DFT results

1. In4 N5 Y1 in I4/m, #87: HSE06 hybrid DFT calculated direct band gap 1.819 eV
2. Al1 O3 Sc1 in R3c, #161, [11̄00] axis strained uniaxially by +2%: HSE06 hybrid DFT calculated direct band gap 6.732 eV
3. S1 Se1 Sn1 in P2/m, #10, [001] axis strained uniaxially by +1%: GLLB-SC calculated direct band gap 1.641 eV
4. Cs2Sn2Br3I3 in Pmmm: HSE06 hybrid DFT calculated direct band gap 0.947 eV [experimental value: Cs2Sn2Br3I3 (alloy, Pm-3m): band gap = 1.56 eV (diffuse reflectance)]